crystal & symmetry & case & experiment & functional & result \\
\hline
Bi2As2SeS3Te2 & - & sheet & - & hybrid DFT (HSE06) & calculated band gap 1.26 eV \\
ordered CdS₀.₂₅Se₀.₂₅Te₀.₅ & Pm, no. 6 & +1.2% biaxial strain parallel to (001) & - & PET-OMAD-S (machine-learned potential) & volume 30.5 Å³ per atom \\
Li₄Fe₄As₃Bi & P4mm, no. 99 & non-spin-polarized & - & DFT (PBE) & density of states within about 0.4 eV of the Fermi level 0.675 states/eV per atom \\
Ag3VO4 & C2/c & -2.25% biaxial strain in the (001) plane & unstrained Ag3VO4 (C2/c): volume 14.55 Å³/atom (153 K, diffraction) & DFT (r2SCAN) & volume 14.2 Å³ per atom \\